## CdTe, (110) in-plane biaxial strain of -2%
GGA-PBEsol results
remark: without LO-TO splitting
highest optical phonon frequency at Γ: 147 cm-1
experiment: unstrained CdTe (F-43m): highest zone-centre phonon 141 cm⁻¹ (Raman scattering)

## Cd2HgZnS4 (space group Pmm2, orthorhombic)
r2SCAN meta-GGA results
conduction-band effective mass: 0.13 m_e

## InPd2Cu (space group Fm-3m, cubic)
r2SCAN meta-GGA results
electronic DOS in a window of about ±0.2 eV centered on the Fermi energy: 0.383 states/eV per atom
Fermi-surface average of vF: 8.589 10⁵ m/s

## Hf6CuAg5 (space group Cmm2, orthorhombic)
optB88-vdW results
remark: doubtful: it includes the strain energy of another functional's geometry
E_form: -0.1 eV per atom

## TiMo3S5Te3 (space group P3m1, trigonal)
rVV10 results
C33: 58.39 GPa
C44: 11.70 GPa
isotropic Poisson ratio (VRH): 0.280

## NiPd3In8 (space group Pm-3m)
MACE-MPA-0 (machine-learned potential) results
E_form: -0.3 eV per atom

## SrMgZn (space group P4/nmm, tetragonal)
MS1 results
electronic DOS in a window of about ±0.2 eV centered on the Fermi energy: 0.657 states/eV per atom

## Zr2PdSb3 (space group P-4m2, tetragonal)
SCAN results
E_form: -0.7 eV per atom

## TiTaWPt (space group P4mm)
r2SCAN meta-GGA results
ρλ figure of merit for basal-plane transport: 11.45 10⁻¹⁶ Ω m²
(ρλ)_c: 15.14 10⁻¹⁶ Ω m²

## AlB4N5 (space group I-4m2), -0.75% biaxial strain in the (001) plane
TPSS results
average volume per atom: 7 A^3/atom

## WCu3 (space group Pm-3m, cubic)
HSE06 hybrid DFT results
electronic DOS in a window of about ±0.2 eV centered on the Fermi energy: 0.500 states/eV per atom
near-EF spin polarization: -55.14 %
maximum spin magnetic moment on a single atom: 1.302 μ_B

## WMoSn (space group I4/mmm, tetragonal), biaxially strained by +1% in the (001) plane, cell otherwise fixed
HSE12s results
electronic DOS in a window of about ±0.2 eV centered on the Fermi energy: 0.238 states/eV per atom
E(ε) − E(0): 5.248 meV/atom
mean in-plane stress σ∥ (positive = tensile): 4.492 GPa

## Y4CSeS2 (space group P2/m)
HSE06 hybrid DFT results
calculated bandgap: 0.0 eV

## RbScO2 (space group P6_3/mmc, hexagonal)
r2SCAN meta-GGA results
lowest optical phonon frequency at Γ (imaginary shown as negative): 69.93 cm-1

## Ga2AlAsBi2 (space group P3m1, trigonal)
AM05 results
remark: doubtful: it includes the strain energy of another functional's geometry
E_form: 0.0 eV per atom

## Rb2NaRhBr6 (space group P-3m1, trigonal)
r2SCAN+D3(BJ) results
calculated bandgap: 1.8 eV

## β-Sn
GGA-PBEsol results
room-temperature resistivity: 10 μΩ cm
experiment: resistivity 11.5 μΩ cm (β (white tin), tetragonal, 293 K)

## Sb2Se2Te (space group R-3m, rhombohedral), +3% [11-20]/[0001] shear strain
rVV10 results
remark: without LO-TO splitting
highest optical phonon frequency at Γ: 178 cm-1

## KSrI3 (space group Cmcm), at 8 GPa
sX-LDA results
calculated minimum direct band gap: 3.852 eV

## HfCrSi2C4 (space group P3m1, trigonal), at the lattice parameters of HfTaSi2C4
vdW-DF-cx results
net magnetization: 0.2 Bohr magnetons per atom

## LiYS2 (space group R-3m, rhombohedral)
LMBJ results
calculated minimum direct band gap: 3.621 eV

## Ag2B2S3Se (space group C2, monoclinic)
PET-OMat-S (machine-learned potential) results
average volume per atom: 17 A^3/atom

## GeSi10C (space group P3m1, trigonal), (0001) in-plane biaxial strain of -2%
HSE12s results
E(ε) − E(0): 11.18 meV/atom
mean in-plane stress σ∥ (positive = tensile): -4.975 GPa

## Al3PAsSb (space group C222, orthorhombic)
PET-OMat-S (machine-learned potential) results
remark: without LO-TO splitting
highest optical phonon frequency at Γ: 388 cm-1

## In4AsN2P (space group Cm)
r2SCAN meta-GGA results
E_form: 0.0 eV per atom

## BaCaSb2N2 (space group P-4m2, tetragonal)
r2SCAN meta-GGA results
average volume per atom: 22 A^3/atom

## BaAl3Si (space group I4mm, tetragonal)
GGA-PBEsol results
C33: 96.47 GPa
C44: 56.02 GPa
direction-averaged ωp: 4.334 eV
Drude ħω_p (ab-plane component): 4.810 eV
intraband plasma energy for polarisation parallel to the c axis: 3.175 eV
directionally averaged resistivity–mean free path product: 18.34 10⁻¹⁶ Ω m²

## Mg2Ge2P3Sb (space group C2, monoclinic)
r2SCAN meta-GGA results
lowest optical phonon frequency at Γ (imaginary shown as negative): 85.56 cm-1

## Ti3NbAl4 (space group C2/m, monoclinic)
HISS results
electronic DOS in a window of about ±0.2 eV centered on the Fermi energy: 0.461 states/eV per atom

## AgBO2 (space group I-42d, tetragonal)
RPA@r2SCAN results
E_form: -1.6 eV per atom

## hexagonal WC (space group P-6m2, hexagonal)
GGA-PBEsol results
lowest optical phonon frequency at Γ (imaginary shown as negative): 590.2 cm-1

## SrPtZn (space group P4/nmm)
PET-MAD-S 1.6 (machine-learned potential) results
C44: 35.26 GPa
isotropic Poisson ratio (VRH): 0.312
aggregate compressional wave velocity VP: 3.241 km s⁻¹
shear sound speed (polycrystalline): 1.695 km s⁻¹
Debye temperature from elastic wave velocities: 198.5 K